Computed values

formula	space group	system	functional	calculated band gap [eV]	measured
hcp Sc	-	-	r2SCAN+rVV10	0.00	band gap = 0 eV (a metal, no gap)
GeSiO4	P2/c	-1% biaxial strain in the (001) plane	HSE06@PBE	4.90	-
orthorhombic ZrHf$_{3}$	Pmm2, no. 25	+2.4% biaxial strain in the (010) plane, other dimensions held	DFT-PBE	0.00	-
orthorhombic SnO$_{2}$	C222$_{1}$, no. 20	-	LAK	2.84	SnO2 (P42/mnm): band gap = 3.6 eV (300 K, optical)
Ba2AlTaO6	Fm-3m	-	HSEsol	5.12	-
monoclinic Al$_{4}$Ga$_{4}$N$_{3}$As$_{5}$	Pm, no. 6	-	RPBE	0.00	-
orthorhombic Si$_{2}$N$_{2}$O	Cmc2$_{1}$, no. 36	at 10 GPa	GLLB-SC	8.47	-
GeBi2Te4	-	sheet, +1% biaxial strain in its plane	DFT-PBEsol	0.85	-
WS3	P6/mmm	at 6 GPa	PW91	0.00	-
Hg2SeTe	C2/m	-	DFT-PBEsol	0.00	-
beta-AlAgO$_{2}$	-	-2.4% biaxial strain in the (010) plane	HSE06@PBE	2.30	AlAgO2 (Pna21): optical gap = 2.8 eV (give or take 0.1, at an unstated temperature, by diffuse reflectance, on a powder)
39R-SiC	-	+2.25% uniaxial strain along [0001], other dimensions held	GFN1-xTB (tight binding)	2.15	unstrained SiC (hexagonal, c = 1.5117 nm, P63mc): band gap = 2.86 eV (300 K)
orthorhombic BiSbSe$_{3}$	Pnma, no. 62	-	DFT-PBE	0.82	-
orthorhombic SnHfO$_{4}$	Cmmm, no. 65	-	PBE0@PBE	4.65	-
orthorhombic Ti$_{2}$CaSrO$_{6}$	Cmcm, no. 63	+2% biaxial strain in the (001) plane, other dimensions held	LAK	2.52	-
trigonal Al$_{2}$GaIn$_{3}$P$_{6}$	P3m1, no. 156	-	PBE0@PBE	2.32	-
monoclinic CrNaO$_{2}$	C2/m, no. 12	-	revPBE	1.70	-
L10 FeNi	P4/mmm, no. 123	+1% uniaxial strain along [100]	DFT-PBEsol	0.00	-
Ge2Sb2Se5	P-3m1	-	DFT-HSE06	0.37	-
trigonal SnLi$_{2}$F$_{6}$	P-31m, no. 162	-	DFT-HSE06	7.35	-
trigonal Cu$_{3}$CsO$_{2}$	P-3m1, no. 164	-	DFT-r2SCAN	1.56	-
LaAgSeTe	P21/c	-	PBEsol+D3(BJ)	0.58	-
BaPbHfZrO6	Pmmm	-	HSE06@PBE	4.79	-
cubic AlRuY$_{2}$O$_{6}$	Fm-3m, no. 225	-	DFT-PBE	0.00	-
trigonal W$_{2}$SSe$_{3}$	P-3m1, no. 164	P-3m1 order with 20% unlike pairs	rev-vdW-DF2	0.72	-
cubic GaIn$_{3}$Sb$_{4}$	P-43m, no. 215	-	DFT-r2SCAN	0.30	-
hexagonal MnS	P6$_{3}$/mmc, no. 194	-2.4% uniaxial strain along [11-20], other dimensions held	DFT-PBE	0.00	-
Sc2InAlO6	P-6m2	on the lattice of Sc2YAlO6	DFT-HSE06	3.80	-
PbSn	Pm-3m	-	PW91	0.00	-
rhombohedral Ir$_{3}$AgPt	R3m, no. 160	on the lattice of PtAgCu3	r2SCAN+rVV10	0.00	-
monoclinic Al$_{4}$PSb$_{3}$	Cm, no. 8	on the lattice of Ga4PSb3	DFT-PBEsol	0.42	-
trigonal AlGaN$_{2}$	P3m1, no. 156	-	GW (G0W0@PBE)	4.14	-